Computed values

PBE gives Th3P4-type Nd3Te4 a lattice constant a of 9.551 Å. Experimentally, it has a = 9.43 Å (diffraction).
r2SCAN+rVV10, Reuss's bound, as under hydrostatic pressure gives FeSiO3 [Pbca] a bulk modulus of 98 GPa. When it is measured, the bulk modulus is 101 GPa (ferrosilite (orthopyroxene)).
revPBE gives B4C [Cm] an isotropic shear modulus of 196 GPa, an isotropic Young's modulus of 459 GPa and an isotropic Poisson's ratio of 0.169. In experiments on B4C (R-3m), the shear modulus is 182 GPa (300 K) and the Young's modulus is 450 GPa. In experiments on B4C (phase not stated), the Poisson's ratio is 0.17 (ceramic, hot pressed, minor secondary phases, dynamic).
PBE+D3 predicts that Hf3Si2 [P4/mbm] has a volume of 17.6 Å³ per atom.
optB86b-vdW gives GdRu2 [P63/mmc] a spin moment of Gd of 6.97 μB and a spin moment of Ru of 0.14 μB.
HSEsol predicts that AlN [F-43m] has a TO phonon at Γ of 673 cm⁻¹. In experiments on it, the zone-centre TO phonon is 655 cm⁻¹ (zincblende).
vdW-DF-cx predicts that Mo2C [Pbcn] has a volume of 12.3 Å³ per atom.
r2SCAN+D4 predicts that zinc-blende boron antimonide has a lattice constant a of 5.230 Å.
HSE06 gives ZrSiO4 [I41/amd] an energy of formation of -3.29 eV per atom. Experiment gives it a formation enthalpy of -2024 kJ/mol (298 K, NIST-JANAF thermochemical tables).
rev-vdW-DF2 gives LaFe4Sb12 [Im-3] an isotropic shear modulus of 58.2 GPa, an isotropic Young's modulus of 144 GPa, an isotropic Poisson's ratio of 0.234, an elastic constant C11 of 197 GPa, an elastic constant C12 of 36.7 GPa and an elastic constant C13 of 36.7 GPa. In experiments on LaFe4Sb12 (Im-3), the shear modulus is 57 GPa (skutterudite, 298 K, 99% dense), the Young's modulus is 141 GPa (ultrasound and nanoindentation) and the Poisson's ratio is 0.23 (skutterudite, 298 K, 99% dense).
r2SCANh gives indium(III) phosphide (InP) a static permittivity of 12.0. Measurements on it find a static permittivity of 12.4 (zincblende, 298 K).
HSEsol gives c-boron nitride a static permittivity of 6.6. When it is measured, the static permittivity is 7.1 (300 K, infrared reflectivity).
r2SCAN+rVV10 predicts that barium neodymium zinc oxide (BaNd2ZnO5) [I4/mcm, no. 140] has a lattice constant a of 6.745 Å and a lattice constant c of 11.518 Å. As measured, it has a = 6.763, c = 11.542 Å (300 K, neutron and synchrotron X-ray powder diffraction).
vdW-DF3-opt2 gives AlB2-type terbium diboride an energy of formation of -0.60 eV per atom.
BLYP predicts that niobium tin carbide MAX phase has an elastic constant C33 of 212 GPa, an elastic constant C44 of 78.6 GPa and an elastic constant C66 of 64.4 GPa.
r²SCAN gives magnesite (MgCO3) [R-3c] (remark: of the electrons alone, at long wavelengths) a refractive index of 1.62 and a birefringence of 0.175. As measured, MgCO3 (R-3c) has a refractive index of 1.634 (calcite type, geometric mean of ordinary (twice) and extraordinary indices) and a size of the birefringence of 0.191 (magnesite, at 589 nm, uniaxial negative).
HSE06+D3 predicts that ilmenite-type manganese(II) titanate (remark: D3 may have made this false) has a volume of 10.6 Å³ per atom. Experimentally, it has a volume of 10.89 Å³/atom (diffraction).
HSE06 gives Gd4GaSbS9 [Aea2] a calculated least direct gap of 3.19 eV. As measured, it has a band gap of 2.41 eV (orthorhombic).
HSE06+D3 gives BrCsI2Pb [Pnma, no. 62] a calculated least direct gap of 2.37 eV.
r2SCAN0 predicts that As2Br3Cd4 [Pa-3, no. 205] has a calculated band gap of 2.75 eV.
revPBE+D3 predicts that rhenium carbide (Re2C) [P63/mmc, no. 194] has an elastic constant C33 of 999 GPa, an elastic constant C44 of 275 GPa and an elastic constant C66 of 270 GPa.
B3LYP gives diamond-cubic Ge [Fd-3m] a lattice constant a of 5.768 Å. In the lab, it shows a = 5.657 Å (diamond, 300 K).
HSE06 gives double perovskite Ba2CoO6W (on the r2SCAN+D3 structure) (remark: on the structure from r²SCAN+D3, of the electrons alone, at long wavelengths) a refractive index of 2.14 and a birefringence of 0.000.
LAK predicts that A-lanthanum(III) oxide has a bulk modulus of 118 GPa. In experiments on it, the bulk modulus is 113 GPa (powder, high-pressure equation of state).
PET-OMat (a learned potential that was trained on PBE), at its own relaxed structure and not DFT's predicts that B33 PdZr has an energy of formation of -0.66 eV per atom. In the lab, PdZr (Cm) shows a formation enthalpy of -0.6353 eV/atom (high-temperature mixing calorimetry at 1400 K).
vdW-DF2 predicts that half-Heusler BiLaPd has a lattice constant a of 7.183 Å. In experiments on it, a = 6.82 Å.
vdW-DF3-opt2 gives barium manganese tetrafluoride (BaMnF4) [Cmc21, no. 36] a lattice constant a of 4.250 Å, a lattice constant b of 14.993 Å and a lattice constant c of 5.923 Å. When it is measured, a = 4.219, b = 15.098, c = 6.001 Å (245 K, diffraction, on the paper's own axes).
HSE06 predicts that ZnCo2O4 [Fd-3m] has a volume of 9.3 Å³ per atom.
r2SCAN+rVV10 predicts that schreibersite (triiron phosphide) has an energy of formation of -0.28 eV per atom. In experiments on it, the formation enthalpy is -164 kJ/mol, or -0.425 eV/atom (298 K).
r2SCANh gives Ga3Ge2Nd3O10S3 [P-62c, no. 190] a lattice constant a of 10.039 Å and a lattice constant c of 7.350 Å. When Ga3Ge2Nd3O10S3 (P-62c) is measured, a = 10.016, c = 7.337 Å (hexagonal, single crystal).
revPBE predicts that type-I clathrate K4Si23 has a lattice constant a of 10.403 Å. Experiment gives K4Si23 (Pm-3n) a = 10.3 Å (diffraction).
r²SCAN predicts that half-Heusler TiPtSn [F-43m] has an energy of formation of -0.94 eV per atom.